Simulation summary

A dilute Cu impurity in YB2C2 (space group #55) was studied in r2SCAN meta-GGA, where its solution energy of Cu equals 1.86 eV, its copper solution energy E_sol at saturation equals 1.86 eV, its ΔV per Cu atom equals -2.5 Å³ and its change in heat of solution ΔH_sol on going from the elemental reference to saturation equals 0.00 eV.
a TiGeAs(001) slab (space group #129) was studied in r2SCAN meta-GGA, where its WF equals 5.00 eV.
Y5Ge4Se14 (space group #1) was studied in r²SCAN+rVV10, where its formation enthalpy equals -1.28 eV/atom.
Within r2SCAN meta-GGA, a wurtzite-derived zinc antimony nitride(010) slab is found to have an E_surf of 1.34 J/m2.
Within r2SCAN meta-GGA, Co2TaGa (space group Fm-3m) is found to have a maximum local magnetic moment of 1.16 μ_B, a spontaneous magnetization of 0.45 T, a Fermi-level spin polarization magnitude of 100 % and an energy by which FM order is favored over the best competing order of 130 meV per magnetic atom.
Ag4HgGe2S7 (space group Cc) was studied in r2SCAN meta-GGA, where its calculated density equals 5.24 g/cm3, its ΔE vs. competing phases equals 3 meV/atom and its cohesive energy per atom equals 3.18 eV/atom. Measurements on it find a density of 5.321 g/cm³ (monoclinic, X-ray density).
AgMgBeAlTe4 (space group #7) was studied in r²SCAN+rVV10, where its total magnetic moment per atom equals 0.00 Bohr magnetons per atom.
Within r²SCAN+rVV10, the (100) surface of Y4PoTe5 (space group Fdd2) is found to have an E_surf of 0.50 J/m2.
Within r2SCAN meta-GGA, MnP-type iron(III) phosphide (space group #62) is found to have a maximum local magnetic moment of 1.17 μ_B, a spontaneous magnetization of 0.00 T, a Fermi-level spin polarization magnitude of 0.00 % and an energy by which FM order is favored over the best competing order of -74 meV per magnetic atom. In the lab, it shows an ordered moment of 0.46 μB (MnP-type orthorhombic, helimagnetic, for Fe, neutron diffraction).
ZnGa2GeN4 (space group #111) was studied in HSE06 hybrid DFT, where its calculated smallest direct gap equals 2.68 eV. Experiment gives ZnGa2GeN4 (alloy, P63mc) a band gap of 3.02 eV.
The (001) surface of ScAsO3 (space group Pnma) was studied in r2SCAN meta-GGA, where its E_surf equals 0.28 J/m2.
Within rev-vdW-DF2, the rubidium zirconium telluride RbZr3Te2 (space group #129) is found to have a formation enthalpy of -0.68 eV/atom.
the silver gold scandium oxide AgAuSc2O4 (space group #10) was studied in r²SCAN+rVV10, where its total magnetic moment per atom equals 0.00 Bohr magnetons per atom.
Within r2SCAN meta-GGA, the Ti-Al-Bi compound Ti4Al2Bi (space group #129) is found to have a total magnetic moment per atom of 0.00 Bohr magnetons per atom.
Within r2SCAN meta-GGA, a kotoite-type cadmium orthoborate(211) slab is found to have an E_surf of 0.82 J/m2.
Within HSE06 hybrid DFT, the copper titanium oxide Cu2TiO3 (space group #194) is found to have a calculated smallest direct gap of 3.77 eV, a calculated density of 2.40 g/cm3 and a ΔE vs. competing phases of 85 meV/atom.